Simulation summary

formula; space group; case; experimental value; theory; remark; result
tetragonal ordered Mg0.5Zn0.5O; P4/mmm, no. 123; -1.5% biaxial strain in the (001) plane; -; vdW-DF-cx; -; wavenumber of the lowest-lying optical phonon at the Brillouin zone centre (negative if imaginary) 186.8 cm-1
cubic ordered Si0.625Ge0.375; P-43m, no. 215; -0.75% uniaxial strain along [110]; -; GFN1-xTB (tight binding); -; wavenumber of the lowest-lying optical phonon at the Brillouin zone centre (negative if imaginary) 79.22 cm-1
monoclinic ordered Ga0.5Al0.5As0.75Sb0.25; Pm, no. 6; -; -; MACE-MPA-0 (machine-learned potential); -; wavenumber of the lowest-lying optical phonon at the Brillouin zone centre (negative if imaginary) 60.17 cm-1
tetragonal WS3; P4/nmm, no. 129; -; -; r2SCAN meta-GGA; -; wavenumber of the lowest-lying optical phonon at the Brillouin zone centre (negative if imaginary) -114.9 cm-1
ceria (CeO2); Fm-3m; +3% uniaxial strain along [111]; "unstrained CeO2 (Fm-3m): electronic permittivity = 5.31 (single crystal, transmissivity and reflectivity); unstrained CeO2 (fluorite, Fm-3m): refractive index = 2.2 (infrared)"; DFT (PBE); -; "wavenumber of the lowest-lying optical phonon at the Brillouin zone centre (negative if imaginary) 239.1 cm-1; relative permittivity ε_r (electronic contribution, averaged over directions) 7.951; long-wavelength index of refraction (isotropic average) 2.820"
AlSb; -; -0.8% uniaxial strain along [110]; -; PET-MAD-S 1.6 (machine-learned potential); -; wavenumber of the lowest-lying optical phonon at the Brillouin zone centre (negative if imaginary) 305.6 cm-1
trigonal MnFeNi; P3m1, no. 156; -; -; MEAM (force field); -; wavenumber of the lowest-lying optical phonon at the Brillouin zone centre (negative if imaginary) 94.53 cm-1
rhombohedral ordered CdS0.5Se0.5; R3m, no. 160; +0.5% biaxial strain in the (0001) plane; -; PBE+D3; -; wavenumber of the lowest-lying optical phonon at the Brillouin zone centre (negative if imaginary) 33.81 cm-1
monoclinic ScIn3O6; Cm, no. 8; -; -; DFT (PBEsol); -; "wavenumber of the lowest-lying optical phonon at the Brillouin zone centre (negative if imaginary) 49.62 cm-1; relative permittivity ε_r (electronic contribution, averaged over directions) 4.810; long-wavelength index of refraction (isotropic average) 2.193"
tetragonal Ti7Ag3Al4; P4mm, no. 99; -; -; MACE-MPA-0 (machine-learned potential); -; wavenumber of the lowest-lying optical phonon at the Brillouin zone centre (negative if imaginary) 44.87 cm-1
half-Heusler HfNiSn; F-43m; -4.5% uniaxial strain along [111], other dimensions held; -; PET-MAD-S 1.6 (machine-learned potential); -; wavenumber of the lowest-lying optical phonon at the Brillouin zone centre (negative if imaginary) 183.9 cm-1
rhombohedral ordered AlP0.75As0.25; R3m, no. 160; -; -; BLYP; -; wavenumber of the lowest-lying optical phonon at the Brillouin zone centre (negative if imaginary) 76.38 cm-1
trigonal Pd3P2S8; P-3m1, no. 164; +3% uniaxial strain along [1-100]; -; PBE+D3(BJ); -; "wavenumber of the lowest-lying optical phonon at the Brillouin zone centre (negative if imaginary) 77.79 cm-1; relative permittivity ε_r (electronic contribution, averaged over directions) 7.138; long-wavelength index of refraction (isotropic average) 2.672"
PdPtSe2S2; -; 2D sheet; -; DFT (PBEsol); -; wavenumber of the lowest-lying optical phonon at the Brillouin zone centre (negative if imaginary) 92.34 cm-1
3C-SiC; F-43m; +1% uniaxial strain along [001]; -; DFT (PBEsol); -; wavenumber of the lowest-lying optical phonon at the Brillouin zone centre (negative if imaginary) 797.9 cm-1
tetragonal Fe5Co4Pt2Ni3; P4mm, no. 99; -; -; SevenNet-l3i5 (machine-learned potential); doubtful: it relaxed to a cell whose proportions differ from the given one's by over 8%; wavenumber of the lowest-lying optical phonon at the Brillouin zone centre (negative if imaginary) 49.55 cm-1
tetragonal Cd2HgSe3; I-4m2, no. 119; -; -; Stillinger-Weber (force field); -; wavenumber of the lowest-lying optical phonon at the Brillouin zone centre (negative if imaginary) 65.95 cm-1
A15 Nb3Sb; -; -3.6% biaxial strain in the (001) plane; -; r2SCAN meta-GGA; -; wavenumber of the lowest-lying optical phonon at the Brillouin zone centre (negative if imaginary) 110.8 cm-1
SnNb2S6; P-3m1; -; -; rev-vdW-DF2; -; wavenumber of the lowest-lying optical phonon at the Brillouin zone centre (negative if imaginary) 30.17 cm-1
InGaSSe; P-6m2; at 6 GPa; -; MACE-MPA-0+D3(BJ) (machine-learned potential); -; wavenumber of the lowest-lying optical phonon at the Brillouin zone centre (negative if imaginary) 18.19 cm-1
TiO2; P42/mnm; on the lattice of SnO2; -; r2SCAN meta-GGA; -; wavenumber of the lowest-lying optical phonon at the Brillouin zone centre (negative if imaginary) -311.3 cm-1
InSbNAs; P3m1; on the lattice of InGaNAs; -; r2SCAN meta-GGA; -; wavenumber of the lowest-lying optical phonon at the Brillouin zone centre (negative if imaginary) 48.30 cm-1
trigonal Cs2PdC2; P-3m1, no. 164; -; -; DFT (PBEsol); -; "wavenumber of the lowest-lying optical phonon at the Brillouin zone centre (negative if imaginary) 26.21 cm-1; relative permittivity ε_r (electronic contribution, averaged over directions) 5.388; long-wavelength index of refraction (isotropic average) 2.321"
rhombohedral La2ScAlO6; R-3, no. 148; +1.6% biaxial strain in the (0001) plane; -; DFT (PBEsol); -; "wavenumber of the lowest-lying optical phonon at the Brillouin zone centre (negative if imaginary) 58.47 cm-1; relative permittivity ε_r (electronic contribution, averaged over directions) 4.971; long-wavelength index of refraction (isotropic average) 2.230; optical anisotropy Δn (n_e − n_o) -0.084"